PbGdV2O5 [P4/mmm]; PBEsol (remark: doubtful); average DOS within approximately ±0.2 eV of the Fermi level: 0.567 states/eV per atom; spin polarization near the Fermi level: -49.41 %; largest atomic spin magnetic moment: 6.691 μB
FePdNi [Imm2, orthorhombic], uniaxial strain ∥ [010]: -3%; PBEsol; a-axis lattice constant: 2.662 angstrom; lattice constant b: 3.396 angstrom; cell parameter along the c axis: 8.107 angstrom; density: 10.01 g/cc; mean nearest-neighbour (NN) spacing: 2.504 angstrom; minimum first-shell coordination distance d_min of Fe: 2.461 angstrom
YSc2GaN4 [C2/m, monoclinic]; LDA; calculated energy gap: 0.46 eV
CdZn3S2Se2 [P3m1, trigonal], -3.6% (0001) biaxial strain, out-of-plane dimension fixed; GLLB-SC; conduction-band effective mass: 0.15 m_e
C15 TaV2 [Fd-3m, cubic], uniaxial strain ∥ [001]: +0.75%; PBE (remark: doubtful: the average over energy may be far from the value at the Fermi level itself, and can even change the other way); average DOS within approximately ±0.2 eV of the Fermi level: 1.363 states/eV per atom
Li2BiNbO6 [R3]; PET-MAD-S 1.6 (machine-learned potential); lowest zone-center optical phonon frequency (negative if imaginary): 157.1 cm^-1
M'-type YTaO4; PBEsol; density: 7.630 g/cc; mean nearest-neighbour (NN) spacing: 1.978 angstrom; a-axis lattice constant: 5.105 angstrom; lattice constant b: 5.422 angstrom; cell parameter along the c axis: 5.287 angstrom; β (conventional cell): 96.74 degrees; vs measured: a = 5.109, c = 5.296 Å (powder, synchrotron X-ray diffraction, on the paper's own axes); YTaO4 (M' monoclinic, P2/c): density = 7.55 g/cm³ (lightly doped phosphor)
Sr2BiTaO6 [Amm2, orthorhombic], biaxial ε∥ = -1%, (010) plane; LAK; calculated energy gap: 1.59 eV
L12 FeNi3 [Pm-3m], -2% biaxial strain in the (001) plane; PBEsol; calculated energy gap: 0.00 eV
Ba4BiAs [Cmcm, orthorhombic], biaxial ε∥ = +0.75%, (100) plane; PBE; a-axis lattice constant: 7.346 angstrom; lattice constant b: 18.76 angstrom; cell parameter along the c axis: 7.481 angstrom; density: 5.369 g/cc; mean nearest-neighbour (NN) spacing: 3.502 angstrom; minimum first-shell coordination distance d_min of Ba: 3.430 angstrom
BaSb2Te4, isolated sheet; HSE06; calculated direct gap Eg,dir: 1.719 eV
Ga3Al2As4P [R3m, rhombohedral]; PBE; conduction-band effective mass: 0.06 m_e
hexagonal CdTe [P6_3mc, hexagonal]; r2SCAN+D3(BJ); C33: 72.00 GPa; C44: 11.23 GPa; polycrystalline Poisson's ratio ν (Hill average): 0.356; aggregate compressional wave velocity VP: 3.230 km/s; polycrystalline transverse sound velocity: 1.526 km/s; elastic Debye temperature θD: 156.8 K; vs measured: CdTe (F-43m): Poisson's ratio = 0.4; CdTe (phase not stated): Debye temperature = 158 K (bulk value); CdTe (zincblende, F-43m): longitudinal speed of sound = 3.4 km/s (300 K), transverse speed of sound = 1.7 km/s (300 K)
Ga2TeSe, sheet; vdW-DF-cx (remark: without LO-TO splitting); ω_max(Γ): 293 cm^-1
InGaP2 [P3m1, trigonal]; GFN1-xTB (tight binding); Hill-averaged shear modulus GH: 32.61 GPa; modulus of elasticity (Hill average): 84.86 GPa; C11: 115.2 GPa; C12: 49.67 GPa; C13: 41.00 GPa; C33: 148.1 GPa
SrCaSn2O6 [P4/mmm]; SevenNet-0 (machine-learned potential); lowest zone-center optical phonon frequency (negative if imaginary): -121.8 cm^-1